Calculated properties

At the GGA-PBEsol level, a (11-20) film of PdAu intermetallic (about 7 Å thick ({110} on the underlying cubic axes), with Ni for the outermost Pd) shows a magnetization M of 0.21 μB per atom. According to GGA-PBE, a substitutional arsenic impurity at the silicon site (10-fold site) in CoCuSi4 (cobalt copper silicide) in R-3m (under +4.5% of biaxial strain in the (0001) plane ({111} on the underlying cubic axes), 1 in 16) (remark: doubtful: it includes the strain energy of another functional's geometry) has a ΔE_sub of 0.51 eV. According to PBE+U, CrWMo2O12 in P1 has a volume of 13.8 A^3/atom. At the GGA-PBEsol level, the (11-20) facet of ordered Mg0.5Zn0.5Te in P3m1 (6.6 Å film) shows a surface energy γ of 0.32 J/m2. At the GGA-PBEsol level, neutral antisite nickel on the sulfur sublattice in NiS (nickel sulfide) in P42/mmc (32-atom cell, S-rich) (remark: doubtful: it includes the strain energy of another functional's geometry) shows a formation energy of 4.36 eV. At the GGA-PBEsol level, a substitutional indium impurity at the chromium site in Mo3CrN4 (molybdenum chromium nitride) in P-3m1 (1 in 4) shows a unit-cell parameter a of 2.832 angstrom, a c-axis length of 11.12 angstrom, a mean dopant–neighbour distance over the 6 closest atoms of 2.214 angstrom and a per-atom volume change ΔV/V0 of 3.038 %. According to r²SCAN, a substitutional sulfur impurity at the chlorine site in tetragonal LaOCl (1 in 16) has a computed largest gap near EF of 3.135 eV. According to GGA-PBE, a sheet of Hf3S5Se has an electron affinity χ of 5.07 eV. According to r²SCAN, ordered Zr0.8Ti0.2C in C2/m has a DOS within ~0.2 eV of EF of 0.132 states/eV per atom. According to LDA, the (10-10) facet of hcp Y (12.5 Å film) has a computed band gap Eg of 0.00 eV. Experimentally, bulk Y (α, P63/mmc) has a band gap of 0 eV (a metal, no gap). According to MACE-MPA-0+D3(BJ) (machine-learned potential), MgCdIn4O8 (magnesium cadmium indium oxide) in F-43m has a Voigt–Reuss–Hill shear modulus of 49.62 GPa, an E_VRH of 132.3 GPa, a maximum zone-centre vibrational frequency of the computational cell of 610.1 1/cm, an enthalpy of mixing ΔH_mix from the Fd-3m end members MgIn2O4 and CdIn2O4 of 11.10 meV atom⁻¹, a Poisson's ratio (Hill) of 0.333 and a polycrystalline longitudinal sound velocity of 5.592 km/s. At the PBE+D3(BJ) level, a sheet of Sb2S3 in Pnma (1 layer) shows a computed minimum direct energy gap of 1.320 eV. When bulk Sb2S3 (Pnma) is measured, the smallest direct gap is 1.72 eV (single crystal, optical absorption). According to r²SCAN, InGaSSe in P63mc has a harmonic average of the effective mass of holes over crystal directions of 0.333 m0. At the GGA-PBEsol level, ordered K0.5Na0.5I in R-3m shows a C13 of 11.43 GPa, a C33 of 22.62 GPa, a C44 of 10.84 GPa, a Poisson's ratio (Hill) of 0.284, a polycrystalline longitudinal sound velocity of 2.646 km/s and a polycrystalline shear wave velocity of 1.453 km/s. At the HSE level, HfS2 (hafnium sulfide) in P63/mmc shows a computed band gap Eg of 0.71 eV. In experiments on HfS2 (P-3m1), the band gap is 1.7 eV. At the GGA-PBE level, the (110) facet of chalcopyrite CuInS2 (7.9 Å film) shows a computed minimum direct energy gap of 0.678 eV. Experimentally, bulk CuInS2 (chalcopyrite, I-42d) has a band gap of 1.55 eV (direct). According to B3LYP, ordered Al0.5In0.5Sb in P-4m2 has a computed band gap Eg of 1.92 eV. At the PBE+D2 level, Li4NH in I41/a shows a computed band gap Eg of 2.05 eV. According to GGA-PBEsol, the (010) facet of C54 TiGe2 in Fddd (10.7 Å film) has an average nearest-neighbor distance ⟨dNN⟩ of 2.595 angstrom, a film thickness (nucleus to nucleus) of 9.723 angstrom and a smallest interatomic separation of 2.554 angstrom. According to MACE-MPA-0 (machine-learned potential), ordered AlAs0.75P0.25 in P-43m has a polycrystalline longitudinal sound velocity of 6.472 km/s, a polycrystalline shear wave velocity of 3.390 km/s and a Debye temperature ΘD from the average sound velocity of 399.0 K. According to HSE06@PBE, a sheet of Mg2H2O3 in P-3m1 (2 layers) has an electron affinity χ of 0.81 eV. According to GGA-PBE, La3YAl4O12 (lanthanum yttrium aluminum oxide) in Im-3m has a volume of 10.9 A^3/atom. At the PET-OMat-S (machine-learned potential) level, ordered Ge0.125Si0.875 in C2/m shows a formation energy from the elements of 0.01 eV per atom. At the GGA-PBE level, the (11-20) facet of CoCu intermetallic in P-6m2 (8.6 Å film) (remark: doubtful: it includes the strain energy of another functional's geometry) shows a surface energy γ of 2.42 J/m2. At the GGA-PBE level, Sn3Si5 in P-43m shows a compression modulus of 62 GPa. According to r²SCAN, CsRbSb2O6 in Fm-3m (remark: doubtful) has a DOS within ~0.4 eV of EF of 0.123 states/eV per atom. According to HSE06@PBE, a sheet of SnPtS4 (tin platinum sulfide) in P2/m (2 layers) has a VBM depth below vacuum of 6.67 eV. According to PET-OMat-S (machine-learned potential), PdNiInSb (palladium nickel indium antimonide) in Pmn21 has a lowest zone-center optical phonon frequency (negative if imaginary) of 52.62 1/cm. According to GGA-PBE, the (110) facet of ordered CuHg0.5Zn0.5 in Pmmm (4.3 Å film) (remark: doubtful: it includes the strain energy of another functional's geometry) has a surface energy γ of 0.65 J/m2. At the LDA level, the (001) facet of TiMoSi4 (titanium molybdenum silicide) in P2/c (5.9 Å film) shows a WF of 4.80 eV. At the GGA-PBE level, the (101) surface of TiMo5 in P4/mmm (12.0 Å film) shows a surface energy γ of 3.01 J/m2. According to PET-MAD-S 1.6 (machine-learned potential), NbMo2 intermetallic in Fmmm has a lowest zone-center optical phonon frequency (negative if imaginary) of 121.1 1/cm.